C12H7Br3O (space group P-1) was studied in r2SCAN+rVV10, where its elastic constant (C44) equals 6.0 GPa, its elastic constant (C55) equals 5.6 GPa, its elastic constant (C66) equals 8.9 GPa, its elastic constant (C14) equals -0.1 GPa, its elastic constant (C15) equals -0.3 GPa and its elastic constant (C16) equals -3.3 GPa. Within r2SCAN, FePtSc4 (space group C2/c, #15) is found to have a mean Bader basin volume (Sc) of 13.9 Å³, a mean Bader basin volume (Fe) of 26.6 Å³ and a mean Bader basin volume (Pt) of 39.4 Å³. Cs3SnBr7 (space group P4/mbm) was studied in r2SCAN+rVV10, where its calculated least direct gap equals 1.92 eV and its calculated band gap with spin-orbit coupling equals 1.80 eV. Within r2SCAN, Au7Pt (space group Fm-3m, #225) (remark: metallic, and in good metals electrons carry most of the heat) is found to have an electronic thermal conductivity by Wiedemann Franz at 300 K of 200 W/(m K), a bulk over shear modulus of 6.24, a longitudinal sound speed of 3.27 km/s, a transverse sound speed of 1.19 km/s, a mean sound speed of 1.35 km/s, a Debye temperature of 156 K and a minimum lattice thermal conductivity of 0.47 W/(m K). Within r2SCAN+rVV10 shifted to the HSE06 gap, Cl8CsH2Ta (space group P-1, #2) is found to have a refractive index at long wavelengths of 1.84, an electronic permittivity of 3.38, a refractive index at 589 nm of 1.90, a birefringence at long wavelengths of 0.069, a birefringence at 589 nm of 0.075 and a Abbe number of 19. Within r2SCAN, TaW (space group Imma, #74) is found to have a mean Bader basin volume (Ta) of 15.2 Å³ and a mean Bader basin volume (W) of 18.5 Å³. Within r2SCAN, CaRh5Ti4 (space group P4/mmm, #123) is found to have an electrons per atom (filled shells, Ti 3d) of 2.7, a band centre from the Fermi level (filled shells, Ti 3d) of -2.93 eV, an electrons per atom (filled shells, Rh 4d) of 8.4 and a band centre from the Fermi level (filled shells, Rh 4d) of -3.31 eV. lanthanum fluoride selenide (LaSeF) (space group Pnma, #62) was studied in r2SCAN+rVV10, where its elastic constant (C11) equals 93.2 GPa, its elastic constant (C12) equals 45.1 GPa, its elastic constant (C13) equals 70.3 GPa, its elastic constant (C22) equals 114 GPa, its elastic constant (C23) equals 34.5 GPa and its elastic constant (C33) equals 76.6 GPa. C15H17BrO3S (space group P-1, #2) was studied in r2SCAN+rVV10, where its electron density of states mass equals 4.8 m_e, its effective density of conduction states at 300 K equals 2.6e+20 per cm³, its distance to the next conduction band equals 0.22 eV, its hole mass equals 6.9 m_e, its hole density of states mass equals 8.4 m_e and its effective density of valence states at 300 K equals 6.1e+20 per cm³. Within r2SCAN, Pt8Zn2Si (space group C2/m) is found to have a colour CIELAB (L*) of 82, a colour CIELAB (a*) of -1, a colour CIELAB (b*) of 3 and a colour CIELAB (C*) of 3. Within HSE06, RbSb3Se5 (space group P21/c, #14) is found to have a calculated band gap of 1.75 eV. Cu2FeAsO6 (space group P1) was studied in r2SCAN+U, where its mean spins with what they induce (Fe) equals 5 μB. Within r2SCAN, BRh6Ti2 (space group Fm-3m, #225) is found to have a mean Bader charge (Ti) of 1.59 e, a mean Bader charge (Rh) of -0.57 e and a mean Bader charge (B) of 0.23 e. Within r2SCAN+rVV10, BiLaSb2 (space group P4/mmm, #123) is found to have a states at the Fermi level per eV per atom of its element (La 5d) of 0.42, a states at the Fermi level per eV per atom of its element (La 4f) of 0.15, a states at the Fermi level per eV per atom of its element (Bi 6s) of 0.042, a states at the Fermi level per eV per atom of its element (Bi 6p) of 0.47, a states at the Fermi level per eV per atom of its element (Sb 5s) of 0.035 and a states at the Fermi level per eV per atom of its element (Sb 5p) of 0.49. Within r2SCAN+rVV10, C5H3ClCuNS (space group P21/c, #14) is found to have a volume of 11.8 Å³/atom. Experiment gives it a volume of 12.50 Å³/atom (293 K, diffraction). Within r2SCAN, FeCo2Ni (space group Cmme) is found to have a colour CIELAB (L*) of 83, a colour CIELAB (a*) of 0.00, a colour CIELAB (b*) of 4 and a colour CIELAB (C*) of 4. AsNi5Sn (space group P4/mmm, #123) was studied in r2SCAN, where its states at Fermi level with spin-orbit coupling equals 0.70 per eV per atom. CaCuS3Sc (space group Cmcm, #63) was studied in r2SCAN, where its volume equals 18.9 Å³/atom. Ca2Ge3Zn6 (space group P-62m, #189) was studied in r2SCAN, where its interband ε2 (3 eV) equals 26 and its interband ε2 (5 eV) equals 6.9. Within r2SCAN shifted to the HSE06 gap, Ba3TeO6 (space group P21/c) is found to have a refractive index at long wavelengths of 1.88, an electronic permittivity of 3.53, a refractive index at 589 nm of 1.91, a birefringence at long wavelengths of 0.016, a birefringence at 589 nm of 0.018 and a Abbe number of 45. CsBe2GaCl6 (space group C2/c) was studied in r2SCAN+rVV10, where its field gradient Vzz (Cs) equals -1.14 ×10²¹ V/m², its field gradient's asymmetry (Cs) equals 0.56, its quadrupole coupling size (Cs) equals 0.095 MHz, its highest NQR line (Cs) equals 0.020 MHz, its field gradient Vzz (Be) equals 0.98 ×10²¹ V/m² and its field gradient's asymmetry (Be) equals 0.13. CrF6Ru (space group R-3, #148) was studied in r2SCAN+U, where its shear modulus equals 37.9 GPa, its Young's modulus equals 90.2 GPa, its Poisson ratio equals 0.19, its density equals 4.65 g/cm³, its hydrostatic bulk modulus equals 45.5 GPa and its universal anisotropy index equals 3.6. Within r2SCAN, AuRuZn2 (space group P4/mmm, #123) is found to have a states at the Fermi level of 0.56 per eV per atom. As2TeZr (space group Pm, #6) was studied in r2SCAN+rVV10 shifted to the HSE06 gap, where its refractive index at long wavelengths equals 5.19, its electronic permittivity equals 26.9, its refractive index at 589 nm equals 3.17, its birefringence at long wavelengths equals 3.114, its birefringence at 589 nm equals 1.497 and its onset of direct absorption at 1 per μm equals 0.74 eV. CdHfO6Te (space group P-31c, #163) was studied in r2SCAN, where its electron mass (in the ab plane) equals 0.36 m_e and its electron mass (along c) equals 0.50 m_e. Within r2SCAN, CuGaSe3Zr (space group Cmcm, #63) is found to have a mean Bader charge (Cu) of 0.31 e, a mean Bader charge (Ga) of 0.64 e, a mean Bader charge (Zr) of 1.99 e and a mean Bader charge (Se) of -0.98 e. Within r2SCAN, CoIn2Y6 (space group Imm2, #44) is found to have a magnetisation of 0.094 T and a spin polarisation at Fermi level of 72 %. Within r2SCAN, Sr3Mg2Zn4 (space group C2/m) is found to have a mean Bader basin volume (Sr) of 22.3 Å³, a mean Bader basin volume (Mg) of 14.8 Å³ and a mean Bader basin volume (Zn) of 37.2 Å³. C15H11FO (space group P-1, #2) was studied in r2SCAN+rVV10, where its nearest neighbours (C–H) equals 1.08 Å, its nearest neighbours (C–O) equals 1.23 Å, its nearest neighbours (C–C) equals 1.35 Å and its nearest neighbours (C–F) equals 1.35 Å. Within r2SCAN, Ta2FeNiSn2 (space group I-42d) is found to have an electron density of states mass of 1.3 m_e, an effective density of conduction states at 300 K of 3.8e+19 per cm³, a distance to the next conduction band of 0.00 eV, a hole mass of 1.9 m_e, a hole density of states mass of 7.2 m_e and an effective density of valence states at 300 K of 4.8e+20 per cm³. Within r2SCAN+rVV10, InPS4 (space group P-1, #2) is found to have an elastic constant (C44) of 9.9 GPa, an elastic constant (C55) of 9.1 GPa, an elastic constant (C66) of 12.7 GPa, an elastic constant (C14) of -0.3 GPa, an elastic constant (C15) of 5.2 GPa and an elastic constant (C16) of 2.2 GPa. Within r2SCAN, Rb4BaU3O12 (space group Im-3m) is found to have a volume of 17.5 Å³/atom.